Simulation summary

formula & space group & system & experiment & theory & remark & average volume per atom [Å^3/atom] \\
\hline
BaCa$_{3}$Ge$_{4}$O$_{12}$ & Pm, monoclinic & ε$_{biax}$ = -2.4% in the (100) plane & - & rigid-ion Morse (force field) & doubtful & 10.5 \\
Mg$_{2}$CuAlTe$_{4}$ & I$\bar{4}$2m, tetragonal & - & - & r2SCAN & - & 30.5 \\
Hf$_{4}$Ga$_{3}$Al & Pmm2, orthorhombic & - & - & r²SCAN+SOC & - & 18.6 \\
C$_{20}$H$_{14}$N$_{2}$O$_{8}$ & P$\bar{1}$, triclinic & at p = 8 GPa & C20H14N2O8 (P-1) at ambient pressure: volume 9.84 Å³/atom (296 K, diffraction) & r²SCAN+D4 & - & 7.5 \\
Ba$_{2}$Cu$_{2}$BiAs & P$\bar{6}$m2, hexagonal & 0% unlike-species pairs, P$\bar{6}$m2 ordering & - & r2SCAN & - & 28.1 \\
HfZr3P4 & P-6m2 & P-6m2 order with 20% unlike pairs & - & PBEsol & - & 18.0 \\
PtTe2 & P-3m1 & -2% biaxial strain in the (0001) plane & unstrained PtTe2 (P-3m1): volume 24.43 Å³/atom (diffraction) & revTPSS & doubtful: it relaxed to a cell whose proportions differ from the given one's by over 8% & 24.5 \\
ZrPtSi & Pnma, orthorhombic & - & volume 16.17 Å³/atom (295 K, diffraction) & PET-OMat-S+D3(BJ) (machine-learned potential) & - & 16.0 \\
Ba$_{4}$SnBr$_{10}$ & I4/m, tetragonal & - & - & HSE06 & - & 37.1 \\
Ir$_{2}$Mo$_{2}$Si$_{3}$Ge & P4mm, tetragonal & - & - & PBEsol & - & 13.7 \\
Nb3VSi2Sn2 & P-6m2 & - & - & PET-OMat-S (machine-learned potential) & - & 18.8 \\
Au$_{8}$In$_{3}$Sn & R3m, rhombohedral & - & - & HSE06 & - & 20.5 \\
Sc$_{3}$SnP$_{2}$ & P6$_{3}$/mmc, hexagonal & - & - & HISS & - & 20.6 \\
monoclinic AlNbO4 & C2/m & +0.75% uniaxial strain along [010] & - & PBEsol & - & 11.8 \\
Sc$_{2}$PdSi$_{2}$ & C2/m, monoclinic & +1.2% axial strain in the [001] direction & - & r2SCAN & - & 17.4 \\
CH$_{3}$SiNO & Pnma, orthorhombic & - & - & r²SCAN+D4 & - & 12.3 \\
YbScRh$_{2}$Te$_{2}$ & P$\bar{4}$m2, tetragonal & ε$_{biax}$ = -1% in the (001) plane & - & r²SCAN-L & - & 21.6 \\
Bi-I & - & - & volume 35.38 Å³/atom (diffraction) & LDA & - & 33.4 \\
Cd$_{5}$Se$_{4}$Te & R3m, rhombohedral & ε$_{biax}$ = +1% in the (11$\bar{2}$0) plane & - & PET-MAD-S 1.6 (machine-learned potential) & - & 30.4 \\
Ni5Cu & P-6m2 & +1.5% biaxial strain in the (0001) plane & - & PBEsol & - & 10.8 \\
Sc$_{2}$Mn$_{2}$Ga$_{2}$C & C2/m, monoclinic & at p = 10 GPa & - & MACE-MPA-0 (machine-learned potential) & - & 13.6 \\
SnPt$_{3}$Te$_{8}$ & P2/m, monoclinic & ε$_{biax}$ = -1.5% in the (010) plane & - & PBEsol & doubtful: it relaxed to a cell whose proportions differ from the given one's by over 8% & 25.2 \\
MgGaAlSe$_{2}$TeS & P1, triclinic & 50% unlike-species pairs, P1 ordering & - & PBEsol & - & 25.7 \\
Ca$_{2}$TiSnPN$_{3}$ & Pm, monoclinic & ε$_{biax}$ = +1.2% in the (001) plane & - & HSE06 & - & 15.0 \\